Simulation summary

SrGaSnH (P3m1) | PBEsol (remark: without LO-TO splitting) | highest phonon wavenumber at q = 0 (without LO–TO splitting) 1191 cm-1
TaN (P-62m), at 9 GPa | PBEsol | V/N 10.9 A^3/atom; vs experiment: TaN (P-62m) at ambient pressure: volume = 11.34 Å³/atom (diffraction)
zinc-blende InP (F-43m) | WC | theoretical direct band gap 0.543 eV; vs experiment: band gap = 1.35 eV (300 K)
Cr (Im-3m), at 2 GPa | PBEsol | compression modulus 293 GPa; vs experiment: Cr (bcc, Im-3m) at ambient pressure: bulk modulus = 160 GPa